DFT results

Calculations on S2 Sn1 Zn1 [P-6m2] with rev-vdW-DF2 yield an atomic volume of 27.3 Å³/atom.

With PBE+D3, we obtain for Ga1 In1 S2 [R3m] an atomic volume of 24.1 Å³/atom.

With SevenNet-0 (machine-learned potential), we obtain for Mn2 O7 Y2 [Fd-3m] (biaxial ε_∥ = +2%, (110) plane) an atomic volume of 11.8 Å³/atom. Experimentally, unstrained Mn2 O7 Y2 (Fd-3m) has a volume of 11.06 Å³/atom (298 K, diffraction).

With PET-OMat-S (machine-learned potential), we obtain for C1 Hf1 N1 Zr1 [P3m1] an atomic volume of 12.4 Å³/atom.

With PET-OMat-S (machine-learned potential), we obtain for Al4 As3 P1 [I-42m] an atomic volume of 22.8 Å³/atom.

With GGA-PBEsol, we obtain for Ge3 O8 Sn1 [Cmmm] an atomic volume of 10.1 Å³/atom.

Calculations on Na1 Nb1 O3 [Pm] with SevenNet-0 (machine-learned potential) (remark: doubtful) yield an atomic volume of 13.2 Å³/atom. Experimentally, Na1 Nb1 O3 (Pbcm) has a volume of 11.89 Å³/atom (diffraction).

Calculations on Al1 As5 Ga7 P3 [Cm] (biaxial ε_∥ = +1.6%, (001) plane) with GGA-PBEsol yield an atomic volume of 22.1 Å³/atom.

With PET-OMat-S+D3(BJ) (machine-learned potential), we obtain for hexagonal WSi2 [P6422] an atomic volume of 13.2 Å³/atom. Experiment gives WSi2 (I4/mmm) a volume of 13.48 Å³/atom (diffraction).

Calculations on Cd2SSe [P3m1] (-0.5% biaxial strain in the (0001) plane) with PBE+D4 yield an atomic volume of 26.9 Å³/atom.

With GGA-PBEsol, we obtain for Cd4 Cu1 Ga1 O6 [P2/m] (P = 3 GPa) an atomic volume of 11.8 Å³/atom.

With r²SCAN, we obtain for Y4InN5 [R-3m] an atomic volume of 14.2 Å³/atom.